crystal & symmetry & system & functional & result & experimental value \\
\hline
Ba₂CaAs₂ & P2₁/c, no. 14 & - & r2SCAN+rVV10 & modulus of rigidity (G) 14 GPa; Young modulus 36 GPa & - \\
Ca₂CdS₃ & Fdd2, no. 43 & (100) surface & r2SCAN meta-GGA & surface energy γ 0.53 J/m2 & - \\
Gd₃Pt₅ & P6̄2m, no. 189 & - & r2SCAN+rVV10 & formation energy per atom -1.18 eV atom⁻¹ & - \\
LaPd2In & P63/mmc & - & r2SCAN meta-GGA & average volume per atom 22.1 Å³ per atom & volume = 21.84 Å³/atom (293 K, diffraction) \\
Y₂GaSe & P6₃/mmc, no. 194 & (101̄1) surface & r2SCAN+rVV10 & surface energy γ 0.83 J/m2 & - \\
Li2VO3 & C2/m & - & r2SCAN meta-GGA & density 3.67 g/cm³; energy relative to the most stable decomposition products 46 meV per atom; atomisation energy per atom 5.24 eV atom⁻¹ & - \\
TaNb₂W₂ & Cmcm, no. 63 & dilute Y solute & r2SCAN meta-GGA & solution enthalpy ΔH_sol of yttrium 2.18 eV; Y solution enthalpy at saturation 2.18 eV; Y-induced volume change per dopant atom 8.9 Å3 & - \\
Ca₂BiCrO₆ & Cmc2₁, no. 36 & bands: r2scan & r2SCAN meta-GGA & frontier d-band width W 0.19 eV; dominant hopping parameter t for the frontier d bands 0.026 eV; variation in orbital energy among the frontier d orbitals 0.05 eV & - \\
La₉Sb₅O₅ & P4/n, no. 85 & (001) surface & r2SCAN meta-GGA & r2SCAN molecular adsorption energy of NH₃ -0.72 eV & - \\
La3HgO & Imma & (110) surface & r2SCAN+rVV10 & work function 3.22 eV & - \\
HfZr₂N & Cmc2₁, no. 36 & neutral Vac(N) center, nitrogen-rich environment & r2SCAN meta-GGA & E_f 4.17 eV & - \\
Cu₂SiTe₂Se & Cmc2₁, no. 36 & Hᵢ center & r2SCAN, against HSE06's band edges & donor energy level below the bottom of the conduction band 0.82 eV; depth ΔE of the deepest defect level from the closer of Ec and Ev 0.19 eV; acceptor transition level relative to the valence band maximum 0.19 eV; formation energy of H_i⁺ at the VBM 1.29 eV & - \\